First-principles data

DFT-PBEsol gives Al4AsGa3P6 (R3m, rhombohedral) an E_form of -0.5 eV/atom. PBEsol+DMFT predicts that Co4NbRu (F-43m, cubic) ((111)-plane biaxial strain: -0.75%) has a largest lasting magnetic moment of any d shell in the paramagnetic regime of 0.510 μB, a largest instantaneous d-shell magnetic moment of 1.740 μB and a quasiparticle mass enhancement 1/Z of 1.672. DFT-PBEsol predicts that AgAuIn2 (P3m1, trigonal) (under 3 GPa pressure) (remark: doubtful) has an avg. Fermi velocity v_F of 9.667 10⁵ m/s. MACE-MPA-0 (machine-learned potential) predicts that Ba3PSb2 (P-62m, hexagonal) has a G_Hill of 16.19 GPa, a VRH-averaged elastic modulus E of 41.44 GPa, a C11 of 51.07 GPa, a C12 of 23.77 GPa, a C13 of 20.41 GPa and a C33 of 51.56 GPa. WC gives La2SbTe (Cmme) a N(E) within ~0.4 eV of E_F of 0.500 states/eV per atom. PET-OMAD-S (machine-learned potential) predicts that Ag2AlBaSe4 (I-42m, tetragonal) has an E_form of -0.8 eV/atom. DFT-PBEsol gives GePtZr (Pnma, orthorhombic) a theoretical band gap of 0.0 eV. DFT-r2SCAN gives AgPt2Ru3 (Cm, monoclinic) ((001)-plane biaxial strain: -0.5%) a distance from platinum to the furthest atom in its first coordination sphere of 2.836 Å and a (001) out-of-plane strain of 0.377 %. DFT-PBEsol gives CoNbRu3Ti3 (P4mm, tetragonal) a frequency of the lowest Γ-point optical mode (negative values denote imaginary frequencies) of 78.95 cm^-1. DFT-PBEsol gives Co2In3Mn (P4/mmm, tetragonal) a volume per atom of 15 Å^3/atom. DFT (LDA) predicts that AlMo4Nb8Ta3 (Pm-3m, cubic) has a power reflection coefficient at 589 nm of 60.85 %, a 589 nm refractive index of 3.129, an optical extinction coefficient at a wavelength of 589 nm of 3.862, a 193 nm refractive index of 0.876 and an optical extinction coefficient at a wavelength of 193 nm of 2.733. DFT-PBEsol predicts that CoNi2Sn3 (P-3m1) has a bulk modulus K of 133 GPa. DFT-HSE06 gives CsHBr2 (I4/mcm) (+2.25% shear strain between [110] and [001]) a theoretical band gap of 5.7 eV. DFT-PBEsol predicts that manganese tetraboride (MnB4) (Pnnm, orthorhombic) has a cell parameter a of 4.567 Å, a lattice parameter b of 5.334 Å, a unit cell dimension c of 2.919 Å, a density ρ of 4.585 g cm⁻³, a mean nearest-neighbor separation of 1.769 Å and a shortest Mn nearest-neighbour distance of 2.002 Å. Experimentally, MnB4 (C2/m) has a density of 4.45 g/cm³ (X-ray density). DFT-PBEsol gives In5Y3 (Cmmm, orthorhombic) (remark: without LO-TO splitting) a top zone-centre optical mode of 181 cm^-1. WC gives SrCoHgGa2 (P4/mmm) a N(E) within ~0.2 eV of E_F of 0.607 states/eV per atom. TM gives CrHgO2 (R-3m, rhombohedral) (remark: doubtful: it includes the strain energy of another functional's geometry) an E_form of -1.5 eV/atom. DFT-HSE06 predicts that nickel germanate (Ni2GeO4) (Fd-3m, cubic) (under 7.5 GPa pressure) has a lowest photon energy hν with α ≥ 10 μm⁻¹ of 5.340 eV, a power reflection coefficient at 589 nm of 9.977 %, a 589 nm refractive index of 1.923, an optical extinction coefficient at a wavelength of 589 nm of 0.000 and an optical extinction coefficient at a wavelength of 193 nm of 0.482. DFT-PBEsol gives NiAs-type aluminum arsenide (under uniaxial strain of +1% in the [0001] direction) a volume per atom of 18 Å^3/atom. In the lab, unstrained AlAs (F-43m) shows a volume of 22.67 Å³/atom (diffraction). DFT-PBEsol gives CdMg2S4Zn (P3m1, trigonal) (10% unlike-species pairs, P3m1 ordering) a relative energy vs. the P3m1 ordering with 20% heteroatomic pairs of 0.693 meV atom⁻¹. MACE-MPA-0 (machine-learned potential) predicts that BInPSb (P3m1, trigonal) (under uniaxial strain of -2.4% in the [1-100] direction) has a volume per atom of 22 Å^3/atom. DFT-PBEsol gives paramontroseite vanadium dioxide (Pnma, orthorhombic) ((010)-plane biaxial strain: -2.4%) a net spin moment of 0.3 μB per atom. DFT-r2SCAN gives Ba2O8SrTa2 (R-3m, rhombohedral) (with the lattice vectors of Ba2SrV2O8) a conduction-band effective mass of 0.45 m0. rVV10 predicts that C14H8Fe2N6O4S4 (P-1, triclinic) (under 8 GPa pressure) has a net spin moment of 0.1 μB per atom.